Calculated properties

Crystal, Symmetry, System, Functional, Result, experiment
hexagonal ordered W0.25Mo0.75Te2, #187, +2.4% biaxial strain in the (0001) plane, rev-vdW-DF2, lattice parameter a 3.619 Å; lattice constant c 27.80 Å; crystallographic density D_x 7.859 g cm⁻³; mean NN distance 2.749 Å; d_min(W–first shell) 2.752 Å; distance from tungsten to the furthest atom in its first coordination sphere 2.752 Å, -
orthorhombic ordered BaSi1.5Ge0.5, #44, -1.5% uniaxial strain along [010], optB88-vdW, average volume per atom 26.9 A^3/atom, -
Mn2Fe2PtNi5, P4mm, +0.5% uniaxial strain along [001], RPBE, magnetic moment per atom 1.61 Bohr magnetons per atom, -
β-Si3N4, -, "+2.25% biaxial strain in the (11-20) plane, other dimensions held", DFT-PBEsol, "frequency of the lowest Γ-point optical mode (negative values denote imaginary frequencies) 176.4 cm-1; average high-frequency dielectric constant 4.384; n_avg (long-wavelength limit, mean over directions) 2.094", "unstrained Si3N4 (P63/m): electronic permittivity = 4; unstrained Si3N4 (β, P63/m): refractive index = 2.05 (at 589 nm, least principal value)"
wurtzite BN, -, -, DFT-HSE06, calculated smallest direct gap 9.888 eV, "BN (hexagonal (h-BN), P63/mmc): smallest direct gap = 6.45 eV (film, doped, 300 K, photocurrent excitation spectroscopy)"
hexagonal Ni3RbCs2F9, #194, -, PBE+U, average volume per atom 15.5 A^3/atom, -
ilmenite-type SnZnO3, #148, -, DFT-PBE, crystallographic density D_x 6.467 g cm⁻³; mean NN distance 2.055 Å; lattice parameter a 5.375 Å; lattice constant c 14.29 Å; average distance from the Sn site to its 6 nearest neighbors 2.107 Å, "a = 5.284, c = 14.091 Å (ilmenite, powder X-ray diffraction)"
Na6CS, P-6m2, -, DFT-PBE, density of states N(E) averaged over approximately E_F ± 0.2 eV 0.222 states/eV per atom, -